Calculated properties

formula	symmetry	system	functional	remark	result	observed
Mg4Zn3	#176	-	GGA-PBEsol	without LO-TO splitting	ω_max(Γ) 304 cm⁻¹	-
TiTaCo2Al4	P4mm	-	GGA-PBEsol	-	elastic modulus C33 223.1 GPa; elastic modulus C44 74.39 GPa; Poisson's ratio (Voigt–Reuss–Hill average) 0.260	-
Ir2Ni5Ga(110) surface	#69	4.2 Å slab	r²SCAN	-	magnetic moment per atom 0.72 μ_B/atom	-
VSn2PtSe8	P2/m	N substituting for Se (next to 1 Pt and 2 Sn), 1 in 16	HSE06+D3(BJ)	-	highest spin magnetic moment among all atomic sites 1.845 μB	-
Zr4CuAs	#124	substitutional gold impurity at the copper site, 1 of 4 replaced	r²SCAN	-	unit cell dimension a 6.589 Å; c-axis length 5.466 Å; ⟨d⟩ from the doped site to its 10 NNs 2.844 Å; ΔV_atom/V_atom 1.263 %	-
Pd2Cd5In	#156	-	PET-OMat-S (machine-learned potential)	doubtful: the cell and its end members may not have kept one structure	excess enthalpy over a mechanical mixture of Cmcm PdIn3 and Cmcm PdCd3 -11.94 meV per atom	-
V12SnGe3	#47	substitutional aluminum impurity at the germanium site (site 2 of 2), 1 of 6 replaced	GGA-PBEsol	-	substitution energy 0.99 eV	-
columbite TiO2	-	substitutional lanthanum impurity at the titanium site, 1 of 8 replaced	HSE	-	calculated largest eigenvalue gap in the neighborhood of the Fermi level 2.036 eV; calculated energy of the lowest unoccupied state relative to the highest occupied state 1.329 eV; cell spin magnetic moment 1 μB; highest spin magnetic moment among all atomic sites 0.459 μB	TiO2 (Pbcn): band gap 3.18 eV (powder, nanostructure, valence-loss EELS and UV-VIS diffuse reflectance)
Hg2Zn3S4Se	#8	substitutional antimony impurity at the sulfur site (site 3 of 4), 1 of 20 replaced	PET-MAD-S 1.6 (machine-learned potential)	-	substitution energy 2.21 eV	-
SrYCuSe3(001) surface	#11	8.7 Å slab	HSE	-	calculated band-gap energy 2.28 eV	-
Sc3IrGa3	#12	substitutional tin impurity at the gallium site (next to 1 Ga and 3 Ir), 1 of 18 replaced	r²SCAN	-	DOS near EF (about ±0.4 eV) 0.599 states/eV per atom	-
Ta4WTiC6	P3m1	Nb substituting for Ta (site 2 of 4), 1 in 16	r²SCAN+SOC	doubtful: the cells may differ in a second way, such as a distortion that only some of them made, so their differences needn't come from the stated change	DOS near EF (about ±0.4 eV) 0.297 states/eV per atom	-
V4GaC3	#194	-	v2-sregTM	-	DOS near EF (about ±0.4 eV) 0.424 states/eV per atom	-
Mg7In2	#162	-	r²SCAN	-	atomic volume 22.7 Å3/atom	-
SrO4Cl2	#68	nanosheet, layer count 2	HSEsol	-	calculated lowest direct bandgap 4.516 eV	-
Ni6ZnCdO14	#146	-	GAM	-	formation enthalpy -0.38 eV atom⁻¹	-
HfAgZn	#129	neutral silver-on-hafnium antisite, 24-atom host supercell	GGA-PBEsol	-	DOS near EF (about ±0.4 eV) 0.532 states/eV per atom	-
Ca3N	P63/mcm	-	HSE	-	DOS near EF (about ±0.4 eV) 0.393 states/eV per atom	-
CdGa2GeN4	I-42m	-	GGA-PBEsol	-	electron effective mass 0.14 m₀	-
Ba2ScIrO6	#225	neutral missing oxygen atom, pure-element reservoirs, 30-atom supercell	r²SCAN+rVV10	doubtful: it includes the strain energy of another functional's geometry	formation energy E_f 4.00 eV	-
TiTaWAl	#99	-	PET-OMAD-S (machine-learned potential)	-	atomic volume 16.2 Å3/atom	-
YRhPdIn(110) surface	#216	7.0 Å slab	r²SCAN	-	surface formation energy 1.14 J/m²	-
thortveitite-type Sc2Ge2O7	-	substitutional yttrium impurity at the scandium site, 1 of 6 replaced	revPBE0	-	calculated largest eigenvalue gap in the neighborhood of the Fermi level 7.049 eV; calculated energy of the lowest unoccupied state relative to the highest occupied state 7.049 eV	-
WMoS3Se	#8	-	rVV10	-	calculated lowest direct bandgap 1.397 eV	-